DFT results

[r2SCAN+rVV10] SiC6As2H18Cl4 in P21/c: average volume per atom = 11.3 A^3/atom
[r²SCAN] Ca2ThHf6O16 in R-3: bulk elastic modulus = 171 GPa
[HSE] LaCu4AsP2 in P4/nmm: computed band-gap energy = 0.00 eV
[r2SCAN+rVV10] GeVTe6 in C2/m, (10-1) facet: surface formation energy = 0.25 J/m2
[r2SCAN0] BiMg8Sc15O32 in R-3m: net magnetic moment μ = 0.00 μB per atom
[r2SCAN+U] Cr2O3 in R-3c: calculated density = 5.20 g/cm^3, energy above the lowest-energy combination of other phases = -156 meV atom⁻¹; vs experiment: density 5.2 g/cm³ (hexagonal)
[r²SCAN] Sr4PdCu3 in Pmm2: net magnetic moment μ = 0.00 μB per atom
[r2SCAN+rVV10] barite-type barium selenate: net magnetic moment μ = 0.00 μB per atom
[r²SCAN] Hf6FeGa2 in P-62m, interstitial O: Eb of one added O atom = 4.91 eV, relaxation volume of one O interstitial = 7.9 Å^3, difference in total cell magnetic moment (with minus without one interstitial O atom) = 0.06 μ_B
[r²SCAN] monazite-type lanthanum vanadate, neutral vanadium vacancy: change in net magnetic moment per vacancy = 1 μ_B
[r²SCAN] LaPdIn2 in Cmcm, (112) surface: surface formation energy = 0.87 J/m2
[r²SCAN] ordered Hf0.75Zr0.125Ti0.125 in P-6m2, (0001) facet: surface formation energy = 1.92 J/m2
[r²SCAN] Sc2SnSb in Cmcm, interstitial He: Eb of one added He atom = -1.87 eV, relaxation volume of one He interstitial = 8.8 Å^3, difference in total cell magnetic moment (with minus without one interstitial He atom) = 0.00 μ_B
[r²SCAN] VIr31 in Pm-3m, without spin polarization: enthalpy of formation = -0.06 eV atom⁻¹
[r2SCAN+rVV10] HoAsSe in Pnma: average volume per atom = 21.7 A^3/atom
[r2SCAN, against HSE06's band edges] ordered Mg0.5Hg0.5SiP2 in I-4, boron interstitial defect: donor depth below Ec = 0.69 eV, depth of the deepest CTL from the closest band edge = 0.69 eV
[the study of a defect (r2SCAN+rVV10, against HSE06's band edges)] C2F6 (perfluoroethane) in C2/m, hydrogen interstitial defect: defect formation energy (DFE) with EF at the center of the band gap, under defect-favoring growth conditions = 2.54 eV
[r²SCAN] ZrTa2C3 in P-3m1, neutral C vacancy, C-rich: defect formation enthalpy ΔHf = 0.51 eV
[r2SCAN+rVV10] Sc2Mg in Cmcm: average volume per atom = 23.8 A^3/atom
[r²SCAN] BaMo3Se3 in P63/m, (10-10) facet: WF = 2.56 eV
[r²SCAN] CaAcAl in P63/mmc, (11-23) facet: surface formation energy = 0.89 J/m2
[r²SCAN] SrGa4O7 in C2/c, (100) facet (remark: perhaps lowered by a distortion): surface formation energy = 1.06 J/m2
[GGA-PBEsol] MgIrO4 in P21/c: shear modulus G = 68 GPa, Young's modulus = 181 GPa
[r2SCANh] Ag8Al7MoO16 in P-3m1 (remark: the magnetic order is undecided): net magnetic moment μ = 0.00 μB per atom
[r²SCAN] HfZr2N in Cmc21: average volume per atom = 17.9 A^3/atom
[r²SCAN] OsBe15Sn16As32 in P-4: enthalpy of formation = -0.21 eV atom⁻¹
[RPBE] TiGa2 in I41/amd, (116) facet (remark: on (116), C next to Ga and Ti, O to Ti): DFT-RPBE CO2 dissociation barrier starting from the gas-phase molecule = 0.333 eV
[r²SCAN] Zn2Te3O8 in C2/c: enthalpy of formation = -1.30 eV atom⁻¹; vs experiment: formation enthalpy -1722 kJ/mol, or -1.373 eV/atom (powder, 298.15 K, acid-solution calorimetry in 5 N HCl)
[HSE] Cs2CdSnTe4 in I-42m: computed smallest direct gap = 2.09 eV, computed SOC-corrected band gap = 1.31 eV
[r²SCAN] K3AlSe3 in P21/c: net magnetic moment μ = 0.00 μB per atom
[r²SCAN] Li32Ta31MoO64 in Cm: enthalpy of formation = -2.56 eV atom⁻¹
[r²SCAN] IrAl2 in Pnma, (100) facet: WF = 4.35 eV